Computed values

## (110)-oriented half-Heusler YAuSn surface (F-43m), 7.0 Å film
DFT (PBE) results
theoretical band gap Eg: 0.00 eV

## (010)-oriented orthorhombic In2AlPAs2 surface (Imm2), 12.5 Å film
r2SCAN meta-GGA results
theoretical band gap Eg: 1.43 eV

## (11-20)-oriented trigonal CoNiCu surface (P3m1), 3.7 Å film
DFT (PBEsol) results
theoretical band gap Eg: 0.00 eV

## Li3Cl2I (I4/mmm), (110) surface, 5.5 Å film
PBE0@PBE results
theoretical band gap Eg: 6.80 eV

## orthorhombic NaBiS2 (sodium bismuth disulfide) (Fdd2)
HSE06@PBE results
theoretical band gap Eg: 1.23 eV
measured: NaBiS2 (alloy, Fm-3m): band gap = 1.4 eV (nanostructure, optical absorption)

## (11-20)-oriented trigonal TiSiC2 surface (P3m1), 8.0 Å film
PW91 results
theoretical band gap Eg: 0.69 eV

## HfZr3Se8 (P-3m1), sheet, 1 layer
PBE+D3(BJ) results
theoretical band gap Eg: 0.38 eV

## PbSb2O6-type strontium metaantimonate (P-31m)
r2SCAN meta-GGA results
theoretical band gap Eg: 3.73 eV
measured: band gap = 5.0 eV (powder, optical)

## rhombohedral YAlO3 (yttrium monoaluminate) (R-3)
B3LYP results
theoretical band gap Eg: 6.89 eV

## AgSe (F-43m), (110) surface, 14.8 Å film
PW91 results
theoretical band gap Eg: 0.00 eV

## Mg2CdZn2S5 (R3m)
HSEsol results
theoretical band gap Eg: 2.81 eV

## (100)-oriented orthorhombic AgLiS surface (Cmcm), 4.5 Å film
HSE06@PBE results
theoretical band gap Eg: 3.40 eV